* magnesium metasilicate ilmenite: PBEsol (remark: without LO-TO splitting) highest Γ-point phonon frequency 776 cm-1 [lab value: highest zone-centre phonon = 802 cm⁻¹ (powder, 293 K, Raman spectroscopy)]
* Pd₂ZrSi₂ [I4/mmm, No. 139]: PET-OMAD-S (machine-learned potential) (remark: without LO-TO splitting) highest Γ-point phonon frequency 548 cm-1
* NaInS2 [R-3m]: LDA (remark: without LO-TO splitting) highest Γ-point phonon frequency 292 cm-1 [lab value: NaInS2 (rhombohedral layered, R-3m): highest zone-centre phonon = 293 cm⁻¹ (film, 300 K, Raman)]
* sodium yttrium sulfide (NaYS₂) [R-3m, No. 166]: PET-OMAD-S (machine-learned potential) (remark: without LO-TO splitting) highest Γ-point phonon frequency 273 cm-1 [lab value: highest zone-centre phonon = 279 cm⁻¹ (powder, Raman)]
* GaAl₂Sb₂As [I-4m2, No. 119]: PBEsol (remark: without LO-TO splitting) highest Γ-point phonon frequency 344 cm-1
* NbRuAgAl [I-4m2, No. 119]: PET-OMat-S (machine-learned potential) (remark: without LO-TO splitting) highest Γ-point phonon frequency 278 cm-1
* V₃Sb [Pm-3n, No. 223], same cell size and shape as Nb₃Sb: PBE (remark: without LO-TO splitting) highest Γ-point phonon frequency 162 cm-1
* CdPd [P-6m2, No. 187]: PBE (remark: without LO-TO splitting) highest Γ-point phonon frequency 188 cm-1
* zinc metagermanate (ZnGeO₃) [R-3c, No. 167]: PBEsol (remark: without LO-TO splitting) highest Γ-point phonon frequency 754 cm-1
* AuCuSn₂ [P-3m1, No. 164]: r2SCAN (remark: without LO-TO splitting) highest Γ-point phonon frequency 204 cm-1
* B2 CoGa [Pm-3m]: PBEsol (remark: without LO-TO splitting) highest Γ-point phonon frequency 245 cm-1
* gamma-TiAl [P4/mmm], at 15 GPa: MACE-MPA-0 (machine-learned potential) (remark: without LO-TO splitting) highest Γ-point phonon frequency 348 cm-1